DFT results

Task: estimate the r²SCAN result for hexagonal GaMnPt in P63/mmc.
Answer: net magnetization 1.05 T and DOS spin polarization at EF 1 %
Experimentally, it has a saturation moment per atom of 1.05 μB (Ni2In type, powder, magnetometry).

Task: estimate the HSE06 result for BaO6VW in C2.
Answer: calculated electronic band gap 2.85 eV